First-principles data

Formula	Space group	System	Functional	Remark	Result	observed
Cu2CdSiS4	Pmn21	-	B3LYP	-	calculated widest gap near the Fermi level 2.700 eV; calculated gap between filled and empty levels 2.700 eV	band gap = 2.45 eV (wurtz-stannite, 300 K, indirect)
monoclinic La₂S₃	No. 12	Bi incorporated on the S sublattice (site 2 of 2), 5.56% Bi substitution	HSE06 hybrid DFT	-	calculated widest gap near the Fermi level 0.842 eV; calculated gap between filled and empty levels 0.842 eV; net spin moment of the cell 1 μB; largest spin moment on one atom 0.521 μB	undoped La2S3 (phase not stated): band gap = 2.8 eV
monoclinic BS₃Tl₃	No. 11	Co incorporated on the B sublattice, 1 of 4 replaced	CAM-B3LYP	-	calculated widest gap near the Fermi level 3.718 eV; calculated gap between filled and empty levels 3.718 eV; net spin moment of the cell 4 μB; largest spin moment on one atom 2.653 μB	-
W3MoS6Se2	P-6m2	neutral W vacancy (next to 6 S), 36-atom cell	HSEsol	-	calculated widest gap near the Fermi level 0.843 eV; calculated gap between filled and empty levels 0.843 eV	-
tetragonal Ag₆NbS₈Ta	No. 115	-	HISS	-	calculated widest gap near the Fermi level 2.971 eV; calculated gap between filled and empty levels 2.971 eV	-
orthorhombic Ag₃PS₄	No. 31	Cr incorporated on the P sublattice, 1 of 4 replaced	DFT-LDA	-	calculated widest gap near the Fermi level 0.467 eV; calculated gap between filled and empty levels 0.000 eV	undoped Ag3PS4 (Pmn21): optical gap = 2.43 eV (at room temperature, by diffuse reflectance)
tetragonal Cu₂O₅Sc₂Se₂Sr₃	No. 139	S incorporated on the Se sublattice, 1 of 4 replaced	GW (G0W0 from PBEsol)	-	calculated widest gap near the Fermi level 2.607 eV; calculated gap between filled and empty levels 2.607 eV	undoped Cu2O5Sc2Se2Sr3 (I4/mmm): band gap = 2.9 eV
Ba2OFAt	C2/m	neutral Ba vacancy (3-fold site), 30-atom cell	DD-r²SCANH	-	calculated widest gap near the Fermi level 2.936 eV; calculated gap between filled and empty levels 2.110 eV; net spin moment of the cell 2 μB; largest spin moment on one atom 0.857 μB	-
orthorhombic Hf₂N₄Zr	No. 63	-	HSE06 hybrid DFT	-	calculated widest gap near the Fermi level 0.718 eV; calculated gap between filled and empty levels 0.718 eV	-
cubic Al₄CuInO₈	No. 216	neutral interstitial F, supercell of 28 atoms	SOGGA11-X	doubtful	calculated widest gap near the Fermi level 4.158 eV; calculated gap between filled and empty levels 4.158 eV	-
BiSeBr	-	sheet	HSE12s	-	calculated widest gap near the Fermi level 2.191 eV; calculated gap between filled and empty levels 2.191 eV	-
orthorhombic N₃Sr₃V	No. 63	neutral N-site vacancy (site 1 of 2), supercell of 28 atoms	HISS	doubtful	calculated widest gap near the Fermi level 0.891 eV	-